Calculated properties

Cd3Zn3S2Se4 (P3m1), -0.8% uniaxial strain along [1-100] by r²SCAN (remark: without LO-TO splitting) → highest-frequency Γ mode without LO–TO splitting 321 cm⁻¹
RuNO2F6 (Cmmm) by SevenNet-0+D3(BJ) (machine-learned potential) (remark: doubtful: it relaxed to a cell whose proportions differ from the given one's by over 8%; without LO-TO splitting) → highest-frequency Γ mode without LO–TO splitting 2499 cm⁻¹
B<sub>5</sub>P<sub>4</sub>Sb (No. 44) by PBEsol (remark: without LO-TO splitting) → highest-frequency Γ mode without LO–TO splitting 798 cm⁻¹
baddeleyite-type TiO<sub>2</sub>, +1.5% [100]/[010] shear strain by r²SCAN (remark: without LO-TO splitting) → highest-frequency Γ mode without LO–TO splitting 797 cm⁻¹; vs expt.: unstrained TiO2 (rutile, P42/mnm): highest zone-centre phonon 826 cm⁻¹ (B2g, highest Raman-active mode)
AlGa<sub>2</sub>AsSb<sub>2</sub> (No. 119) by LDA (remark: without LO-TO splitting) → highest-frequency Γ mode without LO–TO splitting 265 cm⁻¹
HgCd<sub>2</sub>SeTe<sub>2</sub> (No. 156) by PBEsol (remark: without LO-TO splitting) → highest-frequency Γ mode without LO–TO splitting 165 cm⁻¹
BiCdSrF (No. 129), -1% [110] uniaxial strain by PET-OMat-S (machine-learned potential) (remark: without LO-TO splitting) → highest-frequency Γ mode without LO–TO splitting 217 cm⁻¹
GaBiAg<sub>2</sub>S<sub>4</sub> (No. 82), keeping the Ag<sub>2</sub>BiGaSe<sub>4</sub> lattice by MACE-MPA-0 (machine-learned potential) (remark: without LO-TO splitting) → highest-frequency Γ mode without LO–TO splitting 258 cm⁻¹
antiperovskite Mg3NAs (Pm-3m) by PBEsol (remark: without LO-TO splitting) → highest-frequency Γ mode without LO–TO splitting 553 cm⁻¹
NbRu<sub>3</sub>N<sub>4</sub> (No. 221) by PBEsol (remark: without LO-TO splitting) → highest-frequency Γ mode without LO–TO splitting 379 cm⁻¹
B2 AuMg (Pm-3m) by HSE06 (remark: without LO-TO splitting) → highest-frequency Γ mode without LO–TO splitting 197 cm⁻¹
NiTi<sub>2</sub> (No. 140) by HSE12s (remark: without LO-TO splitting) → highest-frequency Γ mode without LO–TO splitting 288 cm⁻¹
Sn<sub>2</sub>AgMg (No. 123) by PBEsol (remark: without LO-TO splitting) → highest-frequency Γ mode without LO–TO splitting 208 cm⁻¹
InCaO<sub>6</sub>I (No. 149) by PET-MAD-S 1.6 (machine-learned potential) (remark: without LO-TO splitting) → highest-frequency Γ mode without LO–TO splitting 694 cm⁻¹
LaHfCu2 (P4/mmm), on the lattice of LaHfRh2 by HISS (remark: without LO-TO splitting) → highest-frequency Γ mode without LO–TO splitting 166 cm⁻¹
Se<sub>4</sub>O<sub>9</sub> (No. 148), under biaxial strain of -3% in the (0001) plane by MACE-MPA-0+D3(BJ) (machine-learned potential) (remark: without LO-TO splitting) → highest-frequency Γ mode without LO–TO splitting 714 cm⁻¹
PtTe<sub>5</sub> (No. 10), +3.38% [010]/[100] shear strain by PET-OMat-S (machine-learned potential) (remark: without LO-TO splitting) → highest-frequency Γ mode without LO–TO splitting 154 cm⁻¹
CdS (No. 186), at p = 10 GPa by PBEsol (remark: without LO-TO splitting) → highest-frequency Γ mode without LO–TO splitting 353 cm⁻¹; vs expt.: CdS (F-43m): highest zone-centre phonon 246 cm⁻¹ (film, 4.1 nm, 100 K, in situ resonant Raman)
GaIn<sub>4</sub>PAs<sub>4</sub> (No. 160), under biaxial strain of +4.5% in the (0001) plane by PET-OMat-S (machine-learned potential) (remark: without LO-TO splitting) → highest-frequency Γ mode without LO–TO splitting 315 cm⁻¹
Al<sub>2</sub>GaAs<sub>2</sub>Sb (No. 119) by r²SCAN (remark: without LO-TO splitting) → highest-frequency Γ mode without LO–TO splitting 374 cm⁻¹
ordered Cs<sub>0.5</sub>Li<sub>0.5</sub>I (No. 129), -3% [001] uniaxial strain by r²SCAN (remark: without LO-TO splitting) → highest-frequency Γ mode without LO–TO splitting 339 cm⁻¹
ordered Sn<sub>0.5</sub>Ge<sub>0.125</sub>Si<sub>0.375</sub> (No. 160) by HISS (remark: without LO-TO splitting) → highest-frequency Γ mode without LO–TO splitting 478 cm⁻¹
ordered ZnS<sub>0.5</sub>Se<sub>0.5</sub> (No. 122), under biaxial strain of -1% in the (110) plane by Stillinger-Weber (force field) (remark: without LO-TO splitting) → highest-frequency Γ mode without LO–TO splitting 449 cm⁻¹
AlRuBiLaO<sub>6</sub> (No. 146), at p = 3 GPa by SevenNet-0 (machine-learned potential) (remark: without LO-TO splitting) → highest-frequency Γ mode without LO–TO splitting 682 cm⁻¹
Zr<sub>3</sub>S<sub>2</sub>Se<sub>4</sub> (No. 164), under biaxial strain of +1% in the (0001) plane by rVV10+SOC (remark: without LO-TO splitting) → highest-frequency Γ mode without LO–TO splitting 298 cm⁻¹
InN (F-43m) by r²SCAN (remark: without LO-TO splitting) → highest-frequency Γ mode without LO–TO splitting 459 cm⁻¹; vs expt.: InN (F-43m): highest zone-centre phonon 457 cm⁻¹ (film, Raman scattering)
Cs2HgGeCl6 (Fm-3m) by PET-MAD-S 1.6 (machine-learned potential) (remark: without LO-TO splitting) → highest-frequency Γ mode without LO–TO splitting 236 cm⁻¹
HfZnN<sub>2</sub> (No. 166) by GAM (remark: without LO-TO splitting) → highest-frequency Γ mode without LO–TO splitting 594 cm⁻¹
ordered Ga<sub>0.75</sub>Al<sub>0.25</sub>Sb (No. 38), -1.2% [001] uniaxial strain by SOGGA (remark: without LO-TO splitting) → highest-frequency Γ mode without LO–TO splitting 325 cm⁻¹
Hg<sub>3</sub>SeTe<sub>2</sub> (No. 119), -2.25% strain along [100], no Poisson relaxation by PBEsol (remark: without LO-TO splitting) → highest-frequency Γ mode without LO–TO splitting 154 cm⁻¹
GaB<sub>4</sub>P<sub>4</sub>Sb (No. 44) by PBEsol (remark: without LO-TO splitting) → highest-frequency Γ mode without LO–TO splitting 720 cm⁻¹
Cd4SnGeO8 (C2/m) by PBEsol (remark: without LO-TO splitting) → highest-frequency Γ mode without LO–TO splitting 614 cm⁻¹